Simulation summary

TPSS predicts that WZr2TiSi4 (Pmm2) (remark: doubtful: it includes the strain energy of another functional's geometry) has a formation energy of -0.45 eV per atom.

GGA-PBE gives TaSnPb2O6 (P4/mmm) (remark: doubtful: it includes the strain energy of another functional's geometry) a formation energy of -1.67 eV per atom.

r²SCAN gives PtFeGd (Imma) (remark: doubtful: it includes the strain energy of another functional's geometry) a formation energy of -0.61 eV per atom.

WC gives TaSiC2 (P3m1) (remark: doubtful: it includes the strain energy of another functional's geometry) a formation energy of -0.05 eV per atom.

rev-vdW-DF2 gives Ta2I2F11 (C2) a formation energy of -2.79 eV per atom.

r²SCAN predicts that A15 AlMo3 (Pm-3n) (remark: doubtful: it includes the strain energy of another functional's geometry) has a formation energy of -0.25 eV per atom.

revPBE predicts that AlInO3 (R3c) (remark: doubtful: it includes the strain energy of another functional's geometry) has a formation energy of -2.01 eV per atom.

SevenNet-l3i5 (machine-learned potential) gives a nanosheet of NbTaPdSe6 a formation energy of -0.69 eV per atom.

vdW-DF-C09 gives Pt3NiSi4 (Pm) (remark: doubtful: it includes the strain energy of another functional's geometry) a formation energy of -0.61 eV per atom.

GGA-PBE predicts that B2NP (R3m) has a formation energy of -0.30 eV per atom.

r²SCAN predicts that ZnLa (Pm-3m) has a formation energy of -0.33 eV per atom. Experiment gives it a formation enthalpy of -59.99 kJ/mol, or -0.3109 eV/atom (powder, 298 K, solution calorimetry in liquid tin).

PBEsol+D3(BJ) predicts that CsAgH4SO5 (Cm) (remark: doubtful: it includes the strain energy of another functional's geometry) has a formation energy of -1.21 eV per atom.

r²SCAN gives Hf2WSiO8 (I-4m2) a formation energy of -2.95 eV per atom.

r²SCAN predicts that IrCoCu2Al4 (Cmm2) (remark: doubtful: it includes the strain energy of another functional's geometry) has a formation energy of -0.53 eV per atom.

GGA-PBE gives TaWSe2Te2 (P3m1) (remark: doubtful: it includes the strain energy of another functional's geometry) a formation energy of -0.41 eV per atom.

PET-OMat-S (machine-learned potential) predicts that CuNb2 (P4/mmm) has a formation energy of 0.64 eV per atom.

PET-OMat-S (machine-learned potential) gives MnCoFe2 (R3m) a formation energy of 0.07 eV per atom.

MACE-MPA-0 (machine-learned potential) gives SnHfSr2O6 (C2/m) a formation energy of -2.98 eV per atom.

TPSS predicts that Co3Mg2O5 (I-4m2) (remark: doubtful: it includes the strain energy of another functional's geometry) has a formation energy of -1.45 eV per atom.

GGA-PBE gives Rb2Cs2PCl (R-3m) a formation energy of -0.77 eV per atom.

PET-MAD-S 1.6 (machine-learned potential) predicts that AuLi3F4 (I4/mmm) has a formation energy of -2.29 eV per atom.

PET-OMat-S (machine-learned potential) predicts that spinel MnSc2Se4 has a formation energy of -1.34 eV per atom.

DFT-LDA gives Sc2Ge2Te5 (P-3m1) (remark: doubtful: it includes the strain energy of another functional's geometry) a formation energy of -0.64 eV per atom.

GGA-PBE predicts that AlMg (Pm-3m) has a formation energy of 0.06 eV per atom.